Task: estimate the r2SCAN meta-GGA result for a (0001) surface slab of SiO<sub>2</sub> (thickness ≈ 7 Å, Se substituted for the outermost O).
Answer: CBM depth below vacuum 4.0 eV

Task: estimate the r2SCAN meta-GGA result for As at the P position in InP<sub>3</sub> (R-3m, #166) (As doping level: 16.7%) (remark: doubtful).
Answer: N(E) within ~0.4 eV of E<sub>F</sub> 0.115 states/eV per atom

Task: estimate the RPBE result for the (111) face of fcc Cu (film thickness 4.1 Å).
Answer: work function Φ 4.5 eV
Experiment gives the (111) surface of Cu (Fm-3m) a work function of 4.89 eV (fcc, single crystal, (111) face).

Task: estimate the WC result for the (100) face of TiHfO<sub>4</sub> (C2/m, #12) (film thickness 15.2 Å).
Answer: ionisation energy 5.7 eV

Task: estimate the GGA-PBE result for a 2D sheet of MoS<sub>2</sub>.
Answer: cell length a 3.183 Å and out-of-plane distance between the outermost atoms 3.128 Å

Q: What does GGA-PBE give for a (10-10) film of Hf (about 11 Å thick)?
A: The work function Φ is 3.9 eV.

Q: What does DFT-LDA give for a neutral Ga vacancy in ScGaAlN3 (Imm2) (30-atom cell) (remark: doubtful: the moment doesn't fit the electron count, so bands are partly filled on this k-mesh)?
A: The net magnetic moment of the simulation cell (spin only) is 1.361 μB and the highest spin moment of any atom is 0.179 μB.

Q: What does GW (G0W0 from PBE) give for alpha-AlLiO<sub>2</sub> (R-3m, #166)?
A: The theoretical band-gap energy is 9.3 eV.

Task: estimate the PW91 result for BaNaP (P-62m, #189).
Answer: average volume per atom 29 A^3/atom
Experimentally, BaNaP (P-62m) has a volume of 28.37 Å³/atom (diffraction).

Q: What does GGA-PBEsol give for the (110) face of eta-Sn<sub>4</sub>Au (Ccce, #68) (film thickness 8.5 Å)?
A: The work function Φ is 4.2 eV.

Q: What does GGA-PBEsol give for the (110) face of NbSb<sub>2</sub> (C2/m, #12) (film thickness 6.7 Å)?
A: The work function Φ is 4.7 eV.

Q: What does GGA-PBEsol give for Ga<sub>3</sub>Ta<sub>2</sub> (P4/m, #83)?
A: The average volume per atom is 16 A^3/atom.

Task: estimate the DFT-LDA result for GaAlPAs (R3m, #160).
Answer: highest phonon frequency at q = 0 for the cell used in the calculation 451.3 cm⁻¹

Task: estimate the r2SCAN meta-GGA result for a neutral H interstitial defect in hcp Al (48 atoms/cell) (remark: doubtful).
Answer: N(E) within ~0.4 eV of E<sub>F</sub> 0.404 states/eV per atom

Task: estimate the GGA-PBEsol result for As at the Sb position in A15 Nb<sub>3</sub>Sb (1/8 substitution).
Answer: ΔE<sub>sub</sub> -0.2 eV

Q: What does GGA-PBE give for the (100) surface of LaNiBN (P4/nmm) (5.6 Å film)?
A: The work function Φ is 2.9 eV.

Q: What does DFT-LDA give for C substituting for N in Zr2N (P42/mnm) (1 in 8) (remark: doubtful: it includes the strain energy of another functional's geometry)?
A: The ΔE<sub>sub</sub> is 2.8 eV.

Q: What does GGA-PBEsol give for neutral antisite Sb on the Ga sublattice in GaInAsSb (P3m1, #156) (36 atoms/cell)?
A: The average outward relaxation of the first-neighbor shell around the defect is 0.247 Å and the largest displacement of a host atom is 0.255 Å.

Task: estimate the GGA-PBEsol result for the (11-20) surface of InGaZnO4 (R3m) (6.6 Å film).
Answer: CBM depth below vacuum 4.8 eV

Task: estimate the GGA-PBEsol result for Bi at the Nb position (3-fold site) in NbTa<sub>2</sub>N<sub>3</sub> (P3, #143) (1/6 substitution).
Answer: cell length a 5.234 Å, unit cell dimension c 5.777 Å, avg. dopant–NN distance (3 neighbors) 2.277 Å and change in average atomic volume 1.748 %

Q: What does GGA-PBE give for CdPdCa<sub>2</sub> (Amm2, #38)?
A: The average volume per atom is 27 A^3/atom.

Q: What does GGA-PBE give for Al at the Cd position in VNbZnCdO<sub>7</sub> (P1, #1) (1/4 substitution)?
A: The cell length a is 5.289 Å, the cell length b is 5.449 Å, the unit cell dimension c is 5.784 Å, the avg. dopant–NN distance (6 neighbors) is 2.072 Å and the change in average atomic volume is -3.288 %.

Q: What does PBE+D2 give for a sheet of InGaS2 (P3m1) (1 layer) (remark: doubtful: it includes the strain energy of another functional's geometry)?
A: The enthalpy of formation is -0.5 eV/atom.

Q: What does PBE+D3(BJ) give for 1T-SnSSe?
A: The average volume per atom is 24 A^3/atom.

Q: What does GGA-PBEsol give for MnZnF2Cl2 (Cmmm) (remark: doubtful)?
A: The reciprocal of the direction-averaged inverse hole effective mass is 1.708 m_0.

Task: estimate the HSE06@PBE result for a 2D sheet of rhombohedral Bi<sub>2</sub>Se<sub>3</sub> (R-3m, #166) (1 monolayer).
Answer: theoretical band-gap energy 1.4 eV
In experiments on Bi2Se3 (tetradymite-type, 6 quintuple layers, R-3m), the optical gap is 0.5 eV (few layers, film, 6 layers, optical absorption).

Q: What does RPBE+D3 give for CdMgSTe (R3m, #160)?
A: The theoretical E<sub>g</sub> (direct) is 0.855 eV.

Task: estimate the GGA-PBE result for Nb<sub>2</sub>TaN<sub>3</sub> (R32, #155).
Answer: shear modulus (VRH average) 222.3 GPa, aggregate Young's modulus Y (VRH) 541.9 GPa and mixing energy relative to TaN and NbN in the P-6m2 structure -3.007 meV per atom

Q: What does GGA-PBEsol give for Sb at the Se position (site 3 of 3) in a sheet of As<sub>2</sub>Se<sub>3</sub> (1/18 substitution) (remark: doubtful)?
A: The work function Φ is 5.1 eV.

Task: estimate the PBE+D3(BJ) result for Br at the Te position in ZrTe<sub>2</sub> (P-3m1, #164) (doped with 25% bromine and biaxially strained by -0.75% in the (0001) plane).
Answer: cell length a 3.846 Å, unit cell dimension c 6.615 Å, avg. dopant–NN distance (3 neighbors) 2.809 Å and change in average atomic volume 0.757 %

Task: estimate the rev-vdW-DF2 result for the (100) face of SnSi<sub>2</sub>Ge<sub>3</sub> (Pmn2<sub>1</sub>, #31) (d<sub>slab</sub> = 8.2 Å, hydrogen termination) (remark: doubtful: it includes the strain energy of another functional's geometry).
Answer: surface energy γ relative to the bulk crystal and gas-phase H<sub>2</sub> 0.396 J m-2

Task: estimate the GGA-PBE result for Sn at the As position (next to 1 Al and 3 Tl) in AlTlPAs (P3m1, #156) (Sn doping level: 12.5%) (remark: doubtful: the moment doesn't fit the electron count, so bands are partly filled on this k-mesh).
Answer: net magnetic moment of the simulation cell (spin only) 0.666 μB and highest spin moment of any atom 0.074 μB